Q: What does DFT (PBE) give for cubic TiSiO4 (F-43m, no. 216) (at p = 5 GPa) (remark: doubtful)?
A: The hole conductivity effective mass (directional harmonic mean) is 1.639 m_0.

Q: What does DFT-LDA give for orthorhombic Mo2W (Fmmm, no. 69)?
A: The mean density of states in a window of roughly ±0.2 eV centred on EF is 0.582 states/eV per atom and the mean Fermi velocity ⟨vF⟩ is 7.330 10⁵ m/s.

Task: estimate the vdW-DF result for monoclinic Al2Mg3N4 (C2/c, no. 15) (+1.5% uniaxial deformation along [001]).
Answer: calculated band-gap energy 2.85 eV

Task: estimate the DFT (PBEsol) result for tetragonal AlYLa2O6 (P4/mmm, no. 123).
Answer: calculated smallest valence-to-conduction band gap at the same k-point 1.700 eV

Task: estimate the HSE06 hybrid DFT result for monoclinic Bi4NO4I (C2/m, no. 12).
Answer: calculated band-gap energy 1.04 eV

Task: estimate the TASK result for Na3OCl (Pm-3m) (+2% biaxial strain in the (111) plane).
Answer: calculated smallest valence-to-conduction band gap at the same k-point 4.592 eV

Task: estimate the DFT-LDA result for trigonal SnReS2Se2 (P3m1, no. 156) (at p = 1.5 GPa).
Answer: cell volume per atom 19.9 Å³/atom

Task: estimate the DFT (PBEsol) result for orthorhombic VWTa3C5 (Imm2, no. 44) (+2% biaxial strain parallel to (001), zero out-of-plane strain).
Answer: mean nearest-neighbor separation 2.196 Å, minimum first-shell distance around C 2.169 Å and longest C–neighbour distance in the first coordination sphere 2.244 Å

Task: estimate the PET-OMat-S (machine-learned potential) result for rutile-type MgH2.
Answer: cell volume per atom 10.2 Å³/atom
Measurements on it find a volume of 10.27 Å³/atom (diffraction).

Q: What does r2SCAN+rVV10 give for monoclinic Pb4Sn3Si3 (Cm, no. 8) (remark: doubtful: it includes the strain energy of another functional's geometry)?
A: The E_f is 0.25 eV atom⁻¹.

Task: estimate the DFT (PBEsol) result for hexagonal Al4TiLa (P6/mmm, no. 191) (uniaxial strain ∥ [11-20]: +4.5%, transverse dimensions constant).
Answer: mean nearest-neighbor separation 2.760 Å, minimum first-shell distance around Al 2.595 Å and longest Al–neighbour distance in the first coordination sphere 3.330 Å

Task: estimate the rev-vdW-DF2 result for orthorhombic Zr2Pb2N3I3 (Pmm2, no. 25).
Answer: mean density of states in a window of roughly ±0.2 eV centred on EF 0.429 states/eV per atom